{"formula": "MgZn3O4", "sg": "Cm", "case": "Cm order with 46% unlike pairs", "xc": "rigid-ion Morse (force field)", "volume per atom [A^3/atom]": 12}
{"formula": "AgGaOS", "sg": "R3m, rhombohedral", "xc": "MACE-MPA-0 (machine-learned potential)", "volume per atom [A^3/atom]": 15}
{"formula": "L12 PdCu3", "xc": "DFT-LDA", "volume per atom [A^3/atom]": 12, "measured": "volume = 12.56 Å³/atom (diffraction)"}
{"formula": "ordered SnS0.25Se1.25Te0.5", "sg": "P3m1, trigonal", "case": "+2% biaxial strain parallel to (0001)", "xc": "PBE+D3", "volume per atom [A^3/atom]": 28}
{"formula": "CsGeI3", "sg": "R3m", "xc": "PBEsol+D3(BJ)", "remark": "doubtful: this method may have relaxed the cell to another structure than the given one", "volume per atom [A^3/atom]": 38, "measured": "volume = 42.79 Å³/atom (293 K, diffraction)"}
{"formula": "GaAs", "sg": "P63/mmc, hexagonal", "xc": "PBEsol+D3(BJ)", "volume per atom [A^3/atom]": 18, "measured": "GaAs (F-43m): volume = 22.59 Å³/atom (diffraction)"}
{"formula": "ordered GaP0.5Sb0.5", "sg": "P3m1, trigonal", "xc": "DFT (PBEsol)", "volume per atom [A^3/atom]": 24}
{"formula": "CrH2", "sg": "I4/mmm, tetragonal", "xc": "DFT (PBE)", "volume per atom [A^3/atom]": 6}
{"formula": "K2Na2OI2", "sg": "I4/mmm, tetragonal", "xc": "DFT (PBEsol)", "volume per atom [A^3/atom]": 30}
{"formula": "HfSnO4", "sg": "P-4m2, tetragonal", "xc": "PET-MAD-S 1.6 (machine-learned potential)", "volume per atom [A^3/atom]": 11}
{"formula": "NaI", "sg": "Fm-3m", "xc": "r2SCAN meta-GGA", "volume per atom [A^3/atom]": 34, "measured": "volume = 33.90 Å³/atom (diffraction)"}
{"formula": "hcp Re", "case": "-0.75% biaxial strain parallel to (0001)", "xc": "DFT (PBEsol)", "volume per atom [A^3/atom]": 14, "measured": "unstrained Re (P63/mmc): volume = 14.71 Å³/atom (diffraction)"}